AgRuGa in Pmmm by DFT (r2SCAN) (remark: without LO-TO splitting) → top zone-centre optical mode 309 1/cm
IrPtSn4 in P4/mmm, -0.8% biaxial strain in the (001) plane by DFT (r2SCAN) (remark: without LO-TO splitting) → top zone-centre optical mode 185 1/cm
orthorhombic Zn3Se2Te in Imm2 by DFT (r2SCAN) (remark: without LO-TO splitting) → top zone-centre optical mode 216 1/cm
rhombohedral Mo2N in R-3m, external pressure of 8 GPa by vdW-DF3-opt1 (remark: without LO-TO splitting) → top zone-centre optical mode 651 1/cm
SrCaLa4In2N2 in I4/mmm, +2.4% uniaxial strain along [110] by DFT (PBEsol) (remark: without LO-TO splitting) → top zone-centre optical mode 376 1/cm
monoclinic MgPb5SSe5 in P2/m, ε_biax = +4.5% in the (001) plane, all other strains zero by PET-OMat-S (machine-learned potential) (remark: without LO-TO splitting) → top zone-centre optical mode 198 1/cm
Rb2SeF4Br2 in I4/mmm by DFT (r2SCAN) (remark: without LO-TO splitting) → top zone-centre optical mode 488 1/cm
cubic LaCuSn in F-43m by DFT (PBEsol) (remark: without LO-TO splitting) → top zone-centre optical mode 152 1/cm
cubic LiAg2Si in Fm-3m, in the LiCu2Si lattice by PET-OMat-S (machine-learned potential) (remark: without LO-TO splitting) → top zone-centre optical mode 496 1/cm
tetragonal Tl2CdZnF6 in P4/mmm, external pressure of 4 GPa by DFT (PBEsol) (remark: without LO-TO splitting) → top zone-centre optical mode 538 1/cm
CoPtB2 in Amm2 by DFT (r2SCAN) (remark: without LO-TO splitting) → top zone-centre optical mode 666 1/cm
trigonal ordered Hg0.125Zn0.875Se in P3m1 by PET-MAD-S 1.6 (machine-learned potential) (remark: without LO-TO splitting) → top zone-centre optical mode 239 1/cm
rhombohedral SrIrCuZn in R3m, uniaxial strain ∥ [1-100]: -1% by DFT (r2SCAN) (remark: without LO-TO splitting) → top zone-centre optical mode 247 1/cm
rhombohedral In3Al2PAs4 in R3m by GFN1-xTB (tight binding) (remark: without LO-TO splitting) → top zone-centre optical mode 347 1/cm
tetragonal Pt3Pd in I4/mmm, +1.5% (001) biaxial strain by EAM (force field) (remark: without LO-TO splitting) → top zone-centre optical mode 181 1/cm
tetragonal CaFe2SiP in I4mm by DFT (PBEsol) (remark: without LO-TO splitting) → top zone-centre optical mode 424 1/cm
monoclinic Sr2YAgSe4 in P2/m by PET-OMAD-S (machine-learned potential) (remark: without LO-TO splitting) → top zone-centre optical mode 193 1/cm
monoclinic PbZn3S2Se2 in Pm by HISS (remark: without LO-TO splitting) → top zone-centre optical mode 335 1/cm
rhombohedral LiK2BiBr6 in R-3, in the LiK2BiCl6 lattice by HISS (remark: without LO-TO splitting) → top zone-centre optical mode 302 1/cm
cubic HfIn3N4 in Pm-3m, +0.8% (110) biaxial strain by DFT (PBEsol) (remark: without LO-TO splitting) → top zone-centre optical mode 466 1/cm
tetragonal BeZn4S5 in I-4m2, +1.2% (001) biaxial strain by DFT (r2SCAN) (remark: without LO-TO splitting) → top zone-centre optical mode 552 1/cm
orthorhombic ReIr5 in Cmmm, -1.5% (001) biaxial strain by hybrid DFT (HSE06) (remark: without LO-TO splitting) → top zone-centre optical mode 228 1/cm
rhombohedral Mg2CdHg4S7 in R3m, +0.5% (0001) biaxial strain by hybrid DFT (HSE06) (remark: without LO-TO splitting) → top zone-centre optical mode 381 1/cm
rhombohedral Bi3AlSe6 in R3m by rVV10 (remark: without LO-TO splitting) → top zone-centre optical mode 278 1/cm
gamma-GaSe, +4.5% shear, axes [11-20] and [1-100] by PET-OMAD-S+D3(BJ) (machine-learned potential) (remark: without LO-TO splitting) → top zone-centre optical mode 307 1/cm [observed: unstrained GaSe (γ, R3m): highest zone-centre phonon 307.4 cm⁻¹ (single crystal, 298 K, A1 mode, Raman scattering)]
tetragonal BaEu4Cd in P4/mmm by PET-OMat-S (machine-learned potential) (remark: without LO-TO splitting) → top zone-centre optical mode 89 1/cm
tetragonal K2SeI4 in I4/mmm, +1.12% shear, axes [001] and [110] by DFT (PBEsol) (remark: without LO-TO splitting) → top zone-centre optical mode 156 1/cm
T′-La2CuO4, ε_biax = -2.25% in the (100) plane, all other strains zero by hybrid DFT (HSE06) (remark: without LO-TO splitting) → top zone-centre optical mode 525 1/cm [observed: unstrained La2CuO4 (Cmce): highest zone-centre phonon 684 cm⁻¹ (10 K, infrared reflectance with Kramers-Kronig analysis)]
rhombohedral PtNi3O6 in R3, ε_biax = +3% in the (0001) plane, all other strains zero by MACE-MPA-0 (machine-learned potential) (remark: without LO-TO splitting) → top zone-centre optical mode 526 1/cm
rhombohedral Ta3MoO6 in R3 by PET-OMat-S (machine-learned potential) (remark: without LO-TO splitting) → top zone-centre optical mode 590 1/cm
tetragonal ZrMn2As2 in I4/mmm by hybrid DFT (HSE06) (remark: without LO-TO splitting) → top zone-centre optical mode 293 1/cm
CdSn3O4 in Amm2, +2% biaxial strain in the (001) plane, other dimensions held by r²SCAN+D3(BJ) (remark: without LO-TO splitting) → top zone-centre optical mode 493 1/cm